Computed values

Formula; Symmetry; System; experiment; Theory; Remark; Maximum local spin moment [μ_B]
rhombohedral chromium silicon tritelluride (CrSiTe3); R-3; -; ordered moment 2.8 μB (rhombohedral van der Waals layered, single crystal, for Cr, 2 K, isothermal magnetization); HSE06; -; 3.441
rhombohedral ordered MnSe0.5Te0.5; R3m; (11-20) surface plane, d_slab = 4.2 Å; -; PBEsol; not the ground state; 4.167
LiCrSSe; R3m; (11-20) surface, 5.4 Å film; -; PBE; -; 2.918
rhombohedral chromic oxide (Cr2O3); R-3c; -; ordered moment 2.8 μB (for Cr, 4.2 K); rSCAN; -; 2.740